## Nb4SbS8 in P63/mmc
r²SCAN results
average Bader volume per Nb atom: 13.2 Å³
average Bader volume per Sb atom: 21.6 Å³
average Bader volume per S atom: 24.4 Å³

## HfV3O9 in Cc, No. 9
HSE results
highest V on-site moment magnitude within atom-centered spheres: 0.64 Bohr magnetons

## Sr2BiPtO6 in C2/m, No. 12
r²SCAN results
net magnetization: 0.00 μB per atom

## MnFe7(PO4)8 in Pm, No. 6
r²SCAN+U results
principal EFG component Vzz at the Mn site: 2.79 ×10²¹ V/m²
quadrupole asymmetry parameter for manganese: 0.49
Mn quadrupolar coupling magnitude: 22.3 MHz
highest NQR transition frequency for Mn: 6.41 MHz

## C8H6ClF3N2O4 in P-1, No. 2
r²SCAN+rVV10 results
average volume per atom: 10.5 A^3/atom
experiment: volume 11.54 Å³/atom (293 K, diffraction)

## V2Pd8Ag in C2/m, No. 12
r²SCAN results
formation energy from the elements: -0.20 eV atom⁻¹

## TiSnSb in Fddd, No. 70
r²SCAN results
CIELAB lightness L*: 78
CIELAB red-green coordinate a*: 0.00
b*: 2
C*ab: 2

## Zr2Te3 in R-3, No. 148
r²SCAN+rVV10 results
principal EFG component Vzz at the Te site: -2.33 ×10²¹ V/m²
quadrupole asymmetry parameter for tellurium: 0.45